Calculated properties

Formula; Space group; System; Theory; Remark; Calculated band gap [eV]; measured
rhodium ditelluride; No. 58; -; GGA-PBE; -; 0.00; RhTe2 (phase not stated): band gap 0 eV (a metal, no gap)
ordered W0.5Mo0.5 (001) surface; No. 74; film 9.0 angstroms in thickness; r²SCAN; -; 0.00; -
plumbous fluoride (001) surface; No. 19; film 16.1 angstroms in thickness; HSEsol; -; 5.34; bulk PbF2 (phase not stated): band gap 5.8 eV (300 K)
wurtzite aluminum monophosphide (10-10) surface; -; film 10.0 angstroms in thickness; HSE06@PBE; -; 2.61; bulk AlP (cubic, F-43m): band gap 2.42 eV
ScGaSi2O7; No. 5; -; GGA-PBEsol; -; 4.15; -
La2AlGaO6; R-3; -; r²SCAN; -; 4.91; -
RhAsI; No. 156; -; r²SCAN; -; 0.00; -
ordered Ge0.5Si0.5O2 (001) surface; No. 14; film 9.4 angstroms in thickness; HSE06@PBE; -; 4.44; -
ordered As2Se2.5S0.5; -; sheet; HSE; -; 2.70; -
GaAl2As2Sb (010) surface; No. 8; film 8.4 angstroms in thickness; HSE; -; 1.71; -
gallium monoselenide; No. 187; sheet, thickness of 2 layers; HSE06@PBE; -; 2.22; GaSe (P-6m2): optical gap 2.4 eV (film, 2 layers, photoluminescence)
Hf2SnGeSi4O16; P-4m2; -; GGA-PBE; -; 1.44; -
Mo3S4Se2; Cm; sheet, 2 layers; HSE06@PBE; -; 1.74; -
KPd2O3; No. 166; -; HSE06@PBE; -; 1.67; -
arsenic; No. 64; sheet, 1L nanosheet; r²SCAN; -; 0.48; bulk As (Cmce): band gap 0.29 eV (quoted from a scanning tunnelling study)
PbHfS3 (010) surface; No. 62; film 5.7 angstroms in thickness; HSE; -; 2.60; -
Ga3AsSb2; Cmc21; (110) surface, 12.4 Å film; r²SCAN; -; 1.06; -
4H-germanium; -; -; LDA; doubtful: the gap is so narrow that the bands may be crossed or inverted; 0.11; -
α-tellurium(IV) oxide; -; -; HSE; -; 4.06; optical gap 3.75 eV (α)
GeSi5 (100) surface; No. 119; film thickness: 5.8 Å, termination: H; HSE06@PBE; -; 2.19; -
wolfram; -; (110) film, thickness of about 9 Å, with substitution of the outermost W by Ta; r²SCAN; -; 0.00; -
ordered Cs6OBr2.5Cl1.5; No. 155; -; HSE06@PBE; -; 3.59; -
In4GaAlN6; Cm; (010) surface, 10.2 Å film; PBE0@PBE; -; 2.34; -
elemental potassium (110) surface; No. 229; film 18.7 angstroms in thickness; r²SCAN; -; 0.00; bulk K (Im-3m): band gap 0 eV (a metal, no gap)
BiSbSe3; R3m; sheet, 1 layer; HSE; -; 1.21; -
platinum disulphide; No. 164; sheet, thickness of 2 layers; GGA-PBE; -; 0.78; PtS2 (1T layered, P-3m1): band gap 1.03 eV (few layers, film, 3.8 nm, 77 K, STS)
CsNiCl3; P63/mmc; -; GGA-PBEsol; -; 0.96; optical gap 3.51 eV (powder, diffuse reflectance)
ordered Ga0.5Al0.5P0.5Sb0.5 (11-20) surface; No. 156; film 8.2 angstroms in thickness; HSE; -; 1.84; -
chalcopyrite zinc silicon diphosphide (110) surface; -; film 5.7 angstroms in thickness; r²SCAN; -; 0.48; bulk ZnSiP2 (chalcopyrite, I-42d): band gap 2.15 eV (single crystal, 77 K, pseudodirect, lowest of three valence bands, polarized optical absorption)
body-centered tetragonal carbon; -; -; GFN1-xTB (tight binding); -; 5.81; C (diamond, Fd-3m): band gap 5.5 eV (298 K)
W2MoTeS2Se3; -; sheet; WC; -; 1.45; -
rocksalt indium mononitride; No. 225; -; PBE+D4; -; 0.00; InN (phase not stated): band gap 0.7 eV (approximate, revised value)